PET-MAD-S 1.6 (machine-learned potential) run on orthorhombic NbMo4 (Fmmm, orthorhombic), (010) slab, film 9.0 angstroms in thickness finished: surface formation energy = 2.80 J/m²
HISS run on Ca3Mg2Ga4 (C2/m), neutral Ga vacancy (3-fold site), 27-atom cell finished: mean density of states in a window of roughly ±0.4 eV centred on EF = 0.362 states/eV per atom
HSE06 run on trigonal SrBi2O6 (P-31m, trigonal), Y substitutional on Sr (Y_Sr), on 1 of 6 sublattice sites (remark: doubtful: it includes the strain energy of another functional's geometry) finished: substitution energy = -1.48 eV
PBEsol run on triclinic Pd13Ni2 (P-1, triclinic), neutral Pd antisite on the Ni site (Pd_Ni), cell size N_atoms = 30 finished: mean density of states in a window of roughly ±0.4 eV centred on EF = 1.598 states/eV per atom, spin polarisation near the Fermi level = -24.06 %, total spin magnetic moment of the cell = 10.12 Bohr magnetons, maximum local spin moment = 0.971 Bohr magnetons
r2SCAN run on Rb2AgRhCl6 (Fm-3m), (110) surface, 7.0 Å film finished: E_vac − E_CBM = 5.20 eV
r2SCAN run on Cs2Tl3I2Br3 (C2/m) finished: direction-averaged hole mass mh (harmonic mean) = 0.893 mₑ, mixing energy relative to Cs2Tl3I5 and Cs2Tl3Br5 in the C2/m structure = 7.985 meV atom⁻¹
DD-r2SCANH run on monoclinic Ga2AlP3 (Cc, monoclinic), neutral Al antisite on the Ga site (Al_Ga) (site 1 of 2), cell size N_atoms = 48 finished: calculated largest gap near EF = 2.544 eV, calculated energy separation between the highest filled and lowest empty states = 2.544 eV
RS-DDH run on monoclinic InAl7P2As6 (Pm, monoclinic), neutral As antisite on the P site (As_P) (next to 4 Al), cell size N_atoms = 32 finished: calculated largest gap near EF = 2.100 eV, calculated energy separation between the highest filled and lowest empty states = 2.100 eV
HSE06 run on Ni3Cu (C2/m), (010) surface, 7.4 Å film (remark: doubtful: it includes the strain energy of another functional's geometry) finished: surface formation energy = 1.36 J/m²
r2SCAN run on Zr6RhAl2 (P-62m), neutral Al vacancy, 27-atom cell finished: mean outward relaxation of the nearest neighbours around the defect = -0.044 Å, largest atomic shift in the host crystal = 0.312 Å
r2SCAN+SOC run on α-NbPd3, Zn substitutional on Pd (Zn_Pd) (site 2 of 2), on 1 of 27 sublattice sites (remark: doubtful: it includes the strain energy of another functional's geometry) finished: substitution energy = 0.36 eV
HSE06 run on tetragonal ScZrZn2 (P4/mmm, tetragonal), (110) slab, film 4.6 angstroms in thickness finished: calculated VBM–CBM gap = 0.00 eV
PBEsol run on tetragonal Y2CoAl (P4/mmm, tetragonal), (110) slab, film 9.6 angstroms in thickness finished: magnetization M = 0.03 μB/atom
HSE06 run on monoclinic Mg2Cd3Zn3S8 (Pm, monoclinic), neutral F interstitial defect (F_i), cell size N_atoms = 32 finished: calculated largest gap near EF = 2.881 eV, calculated energy separation between the highest filled and lowest empty states = 0.000 eV
AM05 run on monoclinic Sr2ZnTeO6 (C2/m, monoclinic), Ag substitutional on Zn (Ag_Zn), on 1 of 4 sublattice sites finished: total spin magnetic moment of the cell = 0.999 Bohr magnetons, maximum local spin moment = 0.411 Bohr magnetons
r2SCAN run on orthorhombic La2Zn3Ge (Pmm2, orthorhombic), Hg substitutional on Zn (Hg_Zn) (next to 2 Ge and 1 Zn), on 1 of 12 sublattice sites finished: substitution energy = 0.02 eV
DD-PBE0 run on c-boron nitride finished: calculated largest gap near EF = 6.260 eV, calculated energy separation between the highest filled and lowest empty states = 6.260 eV; vs measured: band gap 6.36 eV (zinc blende, 8 K, luminescence excitation spectroscopy)
r2SCAN run on tetragonal SrMgAlSn2 (I-4m2, tetragonal), Sb substitutional on Sn (Sb_Sn), on 1 of 10 sublattice sites finished: substitution energy = -0.44 eV
r2SCAN run on monoclinic Sc6GeTe5 (C2/m, monoclinic), (010) slab, film 6.1 angstroms in thickness finished: calculated VBM–CBM gap = 0.00 eV
PBEsol run on monoclinic PdTeSe (P21/m, monoclinic), (010) slab, film 9.8 angstroms in thickness finished: workfunction = 4.81 eV
r2SCAN run on tetragonal MgRu2Sn2 (P4/mbm, tetragonal), neutral Ru-site vacancy (V_Ru), vs. pure elements, 30 atoms/cell finished: energy of formation = 0.14 eV
PBEsol run on monoclinic PbCdOCl2 (P21/c, monoclinic) finished: formation energy = -1.19 eV/atom
WC run on hexagonal Mg6Y2Zr (P6/mmm, hexagonal), (11-20) slab, film 8.9 angstroms in thickness finished: workfunction = 3.13 eV
PBEsol run on tetragonal InGa2Sn (P4/nmm, tetragonal), (100) slab, film 4.9 angstroms in thickness finished: workfunction = 4.33 eV
PBEsol+D3 run on MgCuO2 (P4/mmm) finished: mean density of states in a window of roughly ±0.4 eV centred on EF = 0.343 states/eV per atom
LDA run on chalcopyrite silver indium ditelluride finished: calculated energy separation between the highest filled and lowest empty states = 0.041 eV
HSE06+D3 run on BiSbSe2Te (P21/m), sheet, 2 layers finished: calculated direct band gap = 1.168 eV; vs measured: bulk BiSbSe2Te (tetradymite solid solution, R-3m): band gap 0.3 eV (77 K, scanning tunneling spectroscopy)
HSE06 run on cubic Ti3Zn2N (P4132, cubic), (001) slab, film 6.8 angstroms in thickness (remark: doubtful: it includes the strain energy of another functional's geometry) finished: surface formation energy = 2.16 J/m²
HSE06 run on tetragonal BaPd3Ga4 (P4/mmm, tetragonal), neutral Ba-site vacancy (V_Ba), cell size N_atoms = 32 finished: mean density of states in a window of roughly ±0.4 eV centred on EF = 0.385 states/eV per atom
LDA run on orthorhombic cobalt diselenide, Mg substitutional on Co (Mg_Co), on 1 of 8 sublattice sites (remark: doubtful: it includes the strain energy of another functional's geometry) finished: substitution energy = -0.42 eV
HSEsol run on hexagonal ScPd2Zn3 (P6/mmm, hexagonal), Pt substitutional on Pd (Pt_Pd), x_Pt = 8.33% finished: mean density of states in a window of roughly ±0.4 eV centred on EF = 0.435 states/eV per atom
r2SCAN run on CaCoSb2 (P4/nmm), Mn substituting for Co, 1 in 8 finished: substitution energy = -0.19 eV